{"formula": "Hf3 O8 Zr1", "sg": "I4̄2m, #121", "case": "(001) surface plane", "xc": "the study of adsorption in HSE06 (starting from r2SCAN's structures)", "remark": "on one of two sides that nearly tie", "DFT-HSE06 adsorption energy of atomic fluorine [eV]": 1.40}
{"formula": "Cr2 Fe1 S4", "sg": "C2/m, #12", "case": "(201̄) surface plane", "xc": "r2SCAN meta-GGA", "remark": "on (20−1), next to Cr and S", "H₂ dissociation barrier relative to the adsorbed molecule at the r2SCAN level [eV]": 1.07, "kinetic barrier to dissociative adsorption of H₂ gas with the r2SCAN meta-GGA [eV]": 0.92, "H₂ dissociated-state energy with the fragments next to each other (r2SCAN meta-GGA) [eV]": 0.62, "DFT-r2SCAN transition-state energy for bond cleavage in H₂ [eV]": 0.92}
{"formula": "C1 Hf2 N4", "sg": "P3̄m1, #164", "xc": "r2SCAN+rVV10", "total magnetic moment per atom [Bohr magnetons per atom]": 0.00}
{"formula": "Ni6 Si1 Te2", "sg": "I4mm, #107", "xc": "r2SCAN meta-GGA", "enthalpy of formation [eV atom⁻¹]": -0.25}
{"formula": "Al14 V1", "sg": "P4₂/mnm, #136", "xc": "r2SCAN meta-GGA", "atomic volume [Å^3/atom]": 15.8}
{"formula": "C2 N2 Nb1 Ti3", "sg": "R3̄m, #166", "case": "isolated Cu solute atom", "xc": "DFT (PBEsol)", "dissolution energy of copper [eV]": 2.94, "heat of solution of copper at its solubility limit [eV]": 2.94, "Cu-induced volume change per dopant atom [Å³]": 0.5, "ΔH_sol(saturation) − ΔH_sol(elemental reference) [eV]": 0.00}
{"formula": "As2 Ca2 Mg1 Se1 Zn1", "sg": "R3m, #160", "xc": "r2SCAN meta-GGA", "enthalpy of formation [eV atom⁻¹]": -1.36}
{"formula": "ScNbGe2", "sg": "Pmn21", "xc": "r2SCAN+rVV10", "volumetric mass density [g/cm^3]": 6.75, "decomposition energy (negative if stable) [meV atom⁻¹]": 100, "cohesive energy (E_coh) [eV atom⁻¹]": 5.44, "DOS at EF [per eV per atom]": 0.15}
{"formula": "In2 La1", "sg": "Imma, #74", "xc": "r2SCAN meta-GGA", "atomic volume [Å^3/atom]": 28.5}
{"formula": "wurtzite GaP", "xc": "DFT (PBEsol)", "total magnetic moment per atom [Bohr magnetons per atom]": 0.00}
{"formula": "Al1 F7 Se1", "sg": "P1̄, #2", "case": "start: HSE06", "xc": "G0W0 from HSE06", "minimum direct G0W0 band gap (HSE06 starting point) [eV]": 10.23, "minimum direct gap minus fundamental gap (G0W0 on HSE06) [eV]": 0.00}
{"formula": "Ca1 Ge1 Zn1", "sg": "P6₃/mmc, #194", "case": "(0001) surface plane", "xc": "r2SCAN meta-GGA", "remark": "on (0001), with the saddle 0.21 eV below the gas", "kinetic barrier to dissociative adsorption of NH₃ gas with the r2SCAN meta-GGA [eV]": 0.00}
{"formula": "InGaS3", "sg": "P61", "case": "(10-11) surface", "xc": "r2SCAN meta-GGA", "surface formation energy [J/m2]": 0.44}
{"formula": "Cr1 N2 Re2", "sg": "P6₃/mmc, #194", "case": "spin-restricted", "xc": "r2SCAN meta-GGA", "volumetric mass density [g/cm^3]": 14.88, "cohesive energy (E_coh) [eV atom⁻¹]": 5.83, "DOS at EF [per eV per atom]": 0.671}
{"formula": "Bi1 Na2 Sb1 Se4", "sg": "P2/m, #10", "xc": "an optimally tuned hybrid (PBE-based)", "SR exact-exchange weight from optimal tuning [%]": 23.7, "Wannier function spread (tuning orbital) [Å²]": 3.74}
{"formula": "CrOF", "sg": "P-3", "xc": "r2SCAN+U+rVV10", "interlayer sliding barrier [meV Å⁻²]": 2.04}
{"formula": "Ir20 Y23", "sg": "P3̄m1, #164", "xc": "r2SCAN meta-GGA", "enthalpy of formation [eV atom⁻¹]": -0.84}
{"formula": "ZnAl2SiN4", "sg": "Cm", "xc": "r2SCAN meta-GGA", "atomic volume [Å^3/atom]": 10.3}
{"formula": "Co1 Fe6 Mn1", "sg": "P4/mmm, #123", "case": "(111) surface plane", "xc": "r2SCAN meta-GGA", "surface formation energy [J/m2]": 2.53}
{"formula": "C6 Ir2 Ta2 Ti5", "sg": "R3̄m, #166", "xc": "r2SCAN meta-GGA", "modulus of rigidity (G) [GPa]": 156, "E [GPa]": 393}
{"formula": "Co4 Fe3 Zn1", "sg": "I4₁/amd, #141", "xc": "r2SCAN meta-GGA", "volumetric mass density [g/cm^3]": 8.56, "decomposition energy (negative if stable) [meV atom⁻¹]": 27, "cohesive energy (E_coh) [eV atom⁻¹]": 4.45, "DOS at EF [per eV per atom]": 0.47}
{"formula": "YNiH3", "sg": "Cmcm", "xc": "r2SCAN meta-GGA", "modulus of rigidity (G) [GPa]": 64, "E [GPa]": 159}
{"formula": "Ag1 Mo1 S4 Ta1", "sg": "P2/m, #10", "xc": "r2SCAN+rVV10", "enthalpy of formation [eV atom⁻¹]": -0.94}
{"formula": "L12 CrPt₃", "xc": "r2SCAN meta-GGA", "atomic volume [Å^3/atom]": 14.8, "lab value": "volume 14.52 Å³/atom (diffraction)"}
{"formula": "O6 Te1 W1", "sg": "P2/c, #13", "xc": "r2SCAN+U", "O vacancy formation energy E_vac at the surface [eV]": 2.38}
{"formula": "Ni5Pt3", "sg": "Immm", "xc": "r2SCAN meta-GGA", "volumetric mass density [g/cm^3]": 14.58, "decomposition energy (negative if stable) [meV atom⁻¹]": 6, "cohesive energy (E_coh) [eV atom⁻¹]": 5.14, "DOS at EF [per eV per atom]": 1.02}
{"formula": "Ga2 O5 Sr2", "sg": "P2₁/c, #14", "xc": "r2SCAN meta-GGA", "B0 [GPa]": 54}
{"formula": "Al1 B1 O5 Zn2", "sg": "Pbam, #55", "case": "(001) surface plane", "xc": "r2SCAN meta-GGA", "ionization potential [eV]": 5.96}
{"formula": "Mg2 Pt23 Ti3", "sg": "R3̄m, #166", "xc": "r2SCAN meta-GGA", "modulus of rigidity (G) [GPa]": 87, "E [GPa]": 234}
{"formula": "Ba1 Ir1 O3", "sg": "Pnma, #62", "xc": "r2SCAN meta-GGA", "volumetric mass density [g/cm^3]": 8.43, "decomposition energy (negative if stable) [meV atom⁻¹]": -4, "cohesive energy (E_coh) [eV atom⁻¹]": 5.36, "DOS at EF [per eV per atom]": 0.49, "lab value": "Ba1 Ir1 O3 (9R, C2/m): density 8.84 g/cm³ (crystallographic density)"}
{"formula": "Li2SbAsO4F4", "sg": "P-1", "xc": "r2SCAN+rVV10", "calculated band gap Eg [eV]": 3.13}
{"formula": "Au3 Cu7 Pt2 Y1", "sg": "Imm2, #44", "case": "(013) surface plane", "xc": "r2SCAN meta-GGA", "surface formation energy [J/m2]": 1.47}